Crystal, Symmetry, Case, Functional, Remark, Result, experiment
Ba₃ZrSn₂O₉, P3̄m1, "neutral Ba vacancy (VBa) (site 2 of 2), 45-atom cell, from the pure elements", PET-OMat-S+D3(BJ) (machine-learned potential), -, defect formation enthalpy ΔHf 8.95 eV, -
HfSeTe, -, nanosheet, DFT (LDA), -, electronic density of states near the Fermi level (within about 0.4 eV) 0.222 states/eV per atom, -
CdMnO₂, C2/m, "neutral Mn vacancy (VMn), 32-atom cell", DFT (LDA), "doubtful: the moment doesn't fit the electron count, so bands are partly filled on this k-mesh", total spin magnetic moment of the cell 5.506 μ_B; maximum site-projected spin moment 4.475 μ_B, -
Sn₂SSe, Pmc2₁, "nanosheet, 2 layers", DFT (PBE), -, computed VBM–CBM gap 0.92 eV, -
akimotoite (MgSiO₃), R3̄, "(0001) slab, 18.3 Å film", DFT (r2SCAN), -, valence band maximum below the vacuum level 5.20 eV, -
TiSn₃O₈, P3m1, -, SevenNet-l3i5 (machine-learned potential), -, V/N 28.5 A^3/atom, -
3R-MoS2, R3m, "sheet, 3 layers", optB86b-vdW, doubtful, valence band maximum below the vacuum level 5.49 eV, "MoS2 (2H monolayer, P63/mmc): ionisation energy 6.02 eV (monolayer, UPS)"
CoPtSi₂, Pmc2₁, -, DFT (r2SCAN), -, V/N 13.2 A^3/atom, -
CoNi₃Si₈, Pm3̄m, "neutral Ni vacancy (VNi), 24-atom cell", SCAN, -, electronic density of states near the Fermi level (within about 0.4 eV) 0.242 states/eV per atom, -
CaPbSn₂, P2/m, "neutral Sn vacancy (VSn) (site 1 of 4), 24-atom cell, from the pure elements", DFT (PBE), doubtful, defect formation enthalpy ΔHf 0.72 eV, -
Co3Se4, C2/m, "(001) surface, 15.8 Å film", DFT (PBEsol), -, surface energy per unit area 1.28 J/m², -
BaSrTi2O6, I4mm, "neutral O interstitial, 30-atom cell", DFT (PBEsol), -, computed largest Eg near the Fermi energy 1.987 eV; computed electronic gap between occupied and empty levels 1.987 eV, "Ba0.5Sr0.5TiO3 (alloy, Pm-3m): optical gap 3.2 eV (film, spin-coated at 8000 rpm on Si(100), annealed 850 C, reflectance Tauc plot)"
TiGaCl6, R3, -, DFT (PBEsol), -, maximum site-projected spin moment 0.615 μ_B, -
Zr2TeSe3, -, sheet, DFT (PBEsol), doubtful: the cell and its end members may not have kept one structure, E_mix (reference: ZrTe₂ and ZrSe₂ sheets of the same type) 6.219 meV per atom, -
InZrCN, -, "(110) film, about 9 Å thick (on the ordered crystal's own axes), with Ga for the outermost In", DFT (PBEsol), -, electronic density of states near the Fermi level (within about 0.2 eV) 0.257 states/eV per atom, -
Hf₂TiSnS₈, Cm, -, DFT (r2SCAN), -, effective mass of electrons 0.56 m_e, -